Simulation summary

compound	symmetry	system	theory	result	observed
GaFeBa2O5	Ima2, #46	-	PBE+U	lattice parameter a 15.69 Å; unit cell dimension b 5.949 Å; cell parameter along the c axis 5.825 Å	-
In2Cu2BiSb	P-4m2	at 4 GPa	r2SCAN	lattice parameter a 4.530 Å; cell parameter along the c axis 6.373 Å; ρ_calc 8.729 g/cm^3; average nearest-neighbor distance 2.754 Å; shortest In nearest-neighbour distance 2.722 Å; maximum first-shell bond length around indium 3.203 Å	-
Cr2Sr3O8	R-3m, #166	-0.75% uniaxial strain along [0001]	r2SCAN	lattice parameter a 5.584 Å; cell parameter along the c axis 20.11 Å; ρ_calc 4.541 g/cm^3; average nearest-neighbor distance 1.881 Å; shortest O nearest-neighbour distance 1.691 Å; maximum first-shell bond length around oxygen 1.712 Å	unstrained Cr2Sr3O8 (trigonal R-3m): a = 5.562, c = 20.221 Å (single crystal, earlier single-crystal diffraction)
TaFe2B4	Immm	-	PBEsol	lattice parameter a 2.986 Å; unit cell dimension b 3.142 Å; cell parameter along the c axis 12.50 Å; ρ_calc 9.512 g/cm^3; average nearest-neighbor distance 1.932 Å	-
Zn2Au2Ba3P4	P-3m1, #164	-2% biaxial strain in the (0001) plane	r2SCAN	lattice parameter a 4.233 Å; cell parameter along the c axis 16.82 Å; ρ_calc 6.747 g/cm^3; average nearest-neighbor distance 2.685 Å; shortest Ba nearest-neighbour distance 3.223 Å; maximum first-shell bond length around barium 3.679 Å	-
AlZnTi	P6_3/mmc, #194	+2% uniaxial strain along [1-100]	r2SCAN	lattice parameter a 4.311 Å; cell parameter along the c axis 5.839 Å; ρ_calc 5.018 g/cm^3; average nearest-neighbor distance 2.595 Å; shortest Zn nearest-neighbour distance 2.466 Å; maximum first-shell bond length around zinc 2.490 Å	-
Ruddlesden-Popper Sr2SnO4	I4/mmm	-3% uniaxial strain along [110]	HSE06	lattice parameter a 4.019 Å; cell parameter along the c axis 12.70 Å; ρ_calc 5.798 g/cm^3; average nearest-neighbor distance 2.142 Å; shortest Sn nearest-neighbour distance 2.009 Å; maximum first-shell bond length around tin 2.069 Å	unstrained Sr2SnO4 (K2MgF4 type, I4/mmm): a = 4.037, c = 12.53 Å
chromium(III) oxide chloride (CrOCl)	-	sheet, -0.5% uniaxial strain in its plane, at right angles to a shortest lattice vector	r2SCAN	lattice parameter a 3.193 Å; unit cell dimension b 3.849 Å; average nearest-neighbor distance 2.091 Å; vertical distance between the top and bottom atoms 5.078 Å; shortest Cl nearest-neighbour distance 2.325 Å; maximum first-shell bond length around chlorine 2.325 Å	-